Simulation summary

| formula | symmetry | theory | remark | volume [Å³/atom] | experiment |
|---|---|---|---|---|---|
| BiTeI | P3m1 | revPBE | it relaxed far from the starting structure | 56 | - |
| C15 TaV₂ | - | LDA | - | 14 | volume 15.29 Å³/atom (diffraction) |
| LaAgSb₂ | P4/nmm | RPBE | - | 28 | - |
| PdSn2 | I41/acd | HSE06 | - | 22 | volume 21.37 Å³/atom (diffraction) |
| monoclinic InTaO₄ | - | LAK | - | 12 | volume 11.98 Å³/atom (diffraction) |
| CaGeO3 perovskite | Pnma | HSE06 | - | 10 | volume 10.32 Å³/atom (diffraction) |
| CsSbSe2 | P21/c | rev-vdW-DF2 | - | 35 | volume 35.65 Å³/atom (diffraction) |
| rock-salt PbTe | Fm-3m | RPBE | - | 37 | volume 33.73 Å³/atom (diffraction) |
| CsSmCdSe3 | Cmcm | RPBE | - | 36 | volume 31.66 Å³/atom (153 K, diffraction) |
| AuCu3-type TmPt₃ | - | optB86b-vdW | - | 17 | volume 16.48 Å³/atom (diffraction) |
| cubic Laves phase GdFe₂ | - | LDA | - | 14 | - |
| Ag₂In₂GeSe₆ | Cc | revPBE+D3 | - | 25 | volume 25.76 Å³/atom (diffraction) |
| A15 Nb₃Ge | Pm-3n | r2SCAN | - | 17 | volume 17.25 Å³/atom (diffraction) |
| L12 ScPt₃ | Pm-3m | BEEF-vdW | - | 16 | volume 15.45 Å³/atom (diffraction) |
| CsCu₂I₃ | Cmcm | PBE | it relaxed far from the starting structure | 39 | volume 34.94 Å³/atom (diffraction) |
| ferberite (FeWO4) | P2/c | revPBE | - | 12 | volume 11.26 Å³/atom (diffraction) |
| NaLuS₂ | R-3m | BLYP | - | 23 | volume 21.49 Å³/atom (293 K, diffraction) |
| Ga₄SnSe₇ | Pc | vdW-DF3-opt2 | - | 27 | volume 26.25 Å³/atom (293 K, diffraction) |
| calcite-type FeBO3 | R-3c | LDA | - | 8 | volume 8.95 Å³/atom (diffraction) |
| InAlP₂ | I-42d | HSE06 | - | 23 | - |
| alpha-quartz GeO₂ | P3₁21 | r²SCANh | - | 14 | volume 13.53 Å³/atom (diffraction) |
| YAg₂ | I4/mmm | rVV10 | - | 22 | - |
| B2 PdAl | Pm-3m | MACE-MPA-0 (a learned potential that was trained on PBE), at its own relaxed structure and not DFT's | - | 14 | - |
| tetragonal BiOBr | P4/nmm | revPBE | it relaxed far from the starting structure | 29 | volume 20.64 Å³/atom (diffraction) |